When Pb4(BO3)2(SO4) (P21/c) is calculated with revTPSS, the lattice constant a is 6.992 Å, the lattice constant b is 15.984 Å, the lattice constant c is 9.572 Å and the cell angle β is 109.08 degrees.
We ran BEEF-vdW on anti-La2O3-type Mg3Sb2 and found that its lattice constant a is 4.619 Å and its lattice constant c is 7.337 Å. In experiments on Mg3Sb2 (P-3m1), a = 4.573, c = 7.229 Å (D5_2).
When MoPt (Pmma) is calculated with rVV10, the lattice constant a is 4.548 Å, the lattice constant b is 2.779 Å and the lattice constant c is 5.015 Å. As measured, it has a = 4.475, b = 2.729, c = 4.914 Å (on the paper's own axes).
We ran optB86b-vdW on orthorhombic strontium plumbate (Pnma, no. 62) and found that its lattice constant a is 6.065 Å, its lattice constant b is 8.390 Å and its lattice constant c is 5.897 Å. In experiments on it, a = 5.954 Å (powder, diffraction, on the paper's own axes).
When Fe2VSn (Fm-3m, no. 225) is calculated with revPBE, the lattice constant a is 6.061 Å. In experiments on it, a = 5.959 Å (diffraction).
We ran r2SCAN+rVV10 on Cs2SO4 (Pnma) and found that its lattice constant a is 8.165 Å, its lattice constant b is 6.196 Å and its lattice constant c is 10.837 Å. Experiment gives it a = 6.26 Å (oP28, on the paper's own axes).
When rock-salt BaS (Fm-3m) is calculated with vdW-DF-cx, the lattice constant a is 6.343 Å. When BaS (Fm-3m) is measured, a = 6.37 Å (face-centered cubic).
When T′-neodymium cuprate is calculated with GGA-PBEsol, the lattice constant a is 3.921 Å and the lattice constant c is 12.179 Å. In the lab, it shows a = 3.94 Å.